crystal; symmetry; functional; calculated band gap [eV]; experiment
RbCuSe; P63/mmc; HSE06; 1.23; -
CeNi2Sb2; No. 139; r²SCAN; 0.00; -
orthorhombic perovskite SrHfO3; No. 62; DD-r²SCANH with spin-orbit coupling; 6.86; SrHfO3 (Pnma): band gap 6.1 eV (film, spectroscopic ellipsometry)
TlAg2PS4; No. 121; r²SCANh; 2.54; -
CsClO4; No. 141; PBE0; 8.39; -
LiBiNi2O6; No. 146; r²SCAN; 1.09; -
OsSbS; No. 14; vdW-DF3-opt2; 1.10; band gap 1.2 eV (thermal gap, from data above 700 K, resistivity vs temperature)
Li5Sr; P6/mmm; r²SCAN; 0.00; -